DFT results

Crystal & Space group & Case & experiment & Functional & Remark & Result \\
\hline
rhombohedral Ga$_2$ZnLi$_4$ & R-3m & - & - & r2SCAN, quasi-harmonic to first order & - & average linear CTE at room temperature (r2SCAN) 29.8 ppm/K; Grüneisen γ (300 K, r²SCAN) 1.43; (∂P/∂T)_V at room temperature (r2SCAN) 3.55 MPa/K \\
orthorhombic HgBa$_2$S$_3$ & Pnma & - & density 5.65 g/cm³ (orthorhombic, X-ray density) & r²SCAN & - & crystallographic density D$_x$ 5.55 g/cc; formation energy ΔE$_{cp}$ relative to the most competing phases 4 meV per atom; E$_{coh}$ 3.97 eV/atom \\
monoclinic InRbAs$_4$ & C2 & temperature: 600, bands: hse06, carriers: electrons, doping: 19 & - & phonons at Γ and the response to a field (r2SCAN+rVV10) & - & static dielectric constant used in AMSET 11.0; effective polar optical phonon energy 12 meV \\
orthorhombic FeSc$_3$ & Cmcm & - & - & r²SCAN & - & cell volume per atom 21 Å3/atom \\
triclinic Sn$_{17}$Te$_7$S$_{24}$Cl$_{20}$ & P1 & gap: HSE06, wavelength: 193, period: 100, width: 30, height: 150 & - & Meep, on r2SCAN+rVV10 with the gap of HSE06 & - & extinction ratio of the wire grid at 193 nm 35.3 dB; transmittance of the wire-grid polariser at a wavelength of 193 nm 27 % \\
tetragonal PdNiO$_2$ & I4$_1$22 & - & - & r2SCAN+U & - & net magnetic moment μ 0.0 Bohr magnetons per atom \\
orthorhombic NaK$_2$SbSeS$_3$ & Cmc2$_1$ & - & - & r2SCAN+rVV10 & - & ε$_s$ 8 \\
orthorhombic Pd$_2$BaO$_3$ & Cmmm & - & - & HSE06 & - & calculated direct band gap 1.70 eV \\
Si3P4 & C2/m & temperature: 300 & - & Boltzmann equation in PET-MAD, on a structure that the potential relaxed and DFT didn't & - & κ$_C$/(κ$_P$ + κ$_C$) at room temperature (phonon BTE, ML potential) 0.38 %; four-phonon scattering rate normalized to the total rate for heat-carrying phonons at room temperature (BTE with MLP force constants) 7.8 %; phonon mean free path at 50% cumulative lattice thermal conductivity at room temperature (BTE, machine-learning potential) 163.3 nm; aa component of the lattice thermal conductivity tensor at room temperature (phonon Boltzmann equation, ML interatomic potential) 10.70 W/mK; lattice thermal conductivity along the b axis at room temperature from the Boltzmann transport equation with a machine-learning potential 59.01 W/mK; lattice thermal conductivity κ$_L$ in the c direction at room temperature from the phonon BTE with a machine learning interatomic potential 15.85 W/mK \\
orthorhombic Cu$_3$AsS$_2$ & Imm2 & - & - & r²SCAN & - & spin polarization P of the electric current (P < 0 for minority spin) 0.00 %; minimum plasma frequency over all directions 3.36 eV; max. eigenvalue of the ω$_p$ tensor 4.88 eV; resistivity–mean free path product 13.2 10⁻¹⁶ Ω m²; ρ$_{0λ}$ along the optimal transport axis 9.2 10⁻¹⁶ Ω m²; ρλ along the worst axis 18.0 10⁻¹⁶ Ω m² \\
MgPd4Au3 & I4/mmm & - & - & r²SCAN & - & bulk modulus B 154 GPa \\
Mn2SbTe & P-6m2 & double counting: following, bands: r2scan, kelvin: 600, wavelength: 5000 & - & r2SCAN+DMFT at 600 K with no U on the anions, paramagnetic, from the conductivity under 0.5 eV & - & plasma energy from the DMFT conductivity integrated up to 0.5 eV 2.93 eV \\
tetragonal Be$_2$ZnTe$_3$ & I-4m2 & - & - & r²SCAN & - & cell volume per atom 25 Å3/atom \\
cubic TiBi$_{12}$O$_{20}$ & I23 & - & - & r2SCAN with independent particles and HSE06's gap, at 589 nm & - & birefringence Δn at 589 nm for a photon energy below the direct gap 0.000; index of refraction at λ = 589 nm (if hν is below the direct bandgap) 2.40 \\
tetragonal AlGaAuCuTe$_4$ & I-4 & temperature: 900, bands: hse06, carriers: holes, doping: 19 & - & strained cells' levels (r2SCAN, without spin-orbit coupling) & - & deformation potential E$_{def}$ of the valence band 1.8 eV \\
Pa2PbC & P63/mmc & - & - & r2SCAN, intrinsic part, bands filled at 300 K & - & r²SCAN intrinsic SHC for a spin current polarized along its flow direction 88 ħ/e S/cm; spin Hall conductivity σ$_{SH}$ from the r2SCAN meta-GGA -224 ħ/e S/cm \\
NdMnB4 & Pbam & (101) surface & - & r²SCAN & - & surface energy 2.1 J m⁻² \\
hexagonal GaCu$_2$Mg & P6$_3$/mmc & - & - & r²SCAN & - & spin polarization P of the electric current (P < 0 for minority spin) 0.00 %; minimum plasma frequency over all directions 5.55 eV; max. eigenvalue of the ω$_p$ tensor 7.80 eV; resistivity–mean free path product 10.7 10⁻¹⁶ Ω m²; ρ$_{0λ}$ along the optimal transport axis 9.2 10⁻¹⁶ Ω m²; ρλ along the worst axis 16.1 10⁻¹⁶ Ω m² \\
tetragonal RhLaAs & I4$_1$md & spin-orbit: if heavy & - & linear response in r2SCAN & - & electron-phonon coupling constant λ 0.60 \\
CdMn3In8O16 & P-4m2 & - & - & r2SCAN+U & the magnetic order is undecided & maximum magnetic moment on an individual atom 4.16 μ_B; volume magnetization μ$_{0M}$ 0.16 T; energy by which FM order is favored over the best competing order -7 meV per magnetic atom \\
Co4IrPt & P4/mmm & - & - & r²SCAN & - & maximum magnetic moment on an individual atom 2.20 μ_B; volume magnetization μ$_{0M}$ 1.49 T; abs(P(E$_F$)) 70 %; energy by which FM order is favored over the best competing order 19 meV per magnetic atom \\
orthorhombic SnBi$_2$S$_4$ & Pnma & gap: own, wavelength: 365, period: 100, width: 30, height: 150 & - & Meep, on r2SCAN & - & extinction ratio of the wire grid at 365 nm 49.1 dB; transmittance of the wire-grid polariser at a wavelength of 365 nm 60 % \\
Cd2GaAlSb2Te2 & Pm & - & - & HSE06 & - & calculated direct band gap 1.40 eV \\
orthorhombic Ag$_2$LiPO$_4$ & Pmn2$_1$ & - & - & HSE06 & - & net magnetic moment μ 0.0 Bohr magnetons per atom \\
trigonal SnMg$_{11}$As$_8$ & P-3m1 & temperature: 900, bands: hse06, carriers: electrons, doping: 19 & - & phonons at Γ and the response to a field (r2SCAN+rVV10) & - & static dielectric constant used in AMSET 28.5; effective polar optical phonon energy 27 meV \\
orthorhombic BFO & Pna2$_1$ & - & BiFeO3 (R3c): volume 12.40 Å³/atom (10 K, diffraction) & HSE06 & - & cell volume per atom 14 Å3/atom \\
trigonal TaTiBaRbO$_6$ & P3m1 & - & - & TASK & - & calculated direct–fundamental bandgap difference (TASK) 0.00 eV \\
rhombohedral dysprosia & R-3c & - & Dy2O3 (Ia-3): band gap 5.0 eV & HSE06 & 4f levels left out & calculated direct band gap 6.01 eV \\
Ni15O16 & P-1 & double counting: following, bands: r2scan, kelvin: 600 & - & r2SCAN+DMFT at 600 K, paramagnetic, with an assumed rate for phonons & - & DMFT resistivity at 600 K 449 μΩ·cm; DFT+DMFT thermopower S(600 K) 72 μV K⁻¹ \\
monoclinic W$_2$BaLi$_2$O$_8$ & C2/c & compare: mixture & - & RPBE & - & V$_{RPBE}$ 18.19 Å3/atom; RPBE formation energy -2.367 eV/atom \\
tetragonal Bi$_2$La$_3$Te$_3$ & P4/nmm & - & - & PBEsol & - & electrical resistivity of a square nanowire 8 nm wide at room temperature (with SOC) 43.6 μΩ·cm \\
monoclinic GaK$_3$Cs$_4$As$_2$ & C2/m & wavelength: 555, thickness: 200 & - & r²SCAN & - & reflectance contrast between polarisations at 555 nm 9 points \\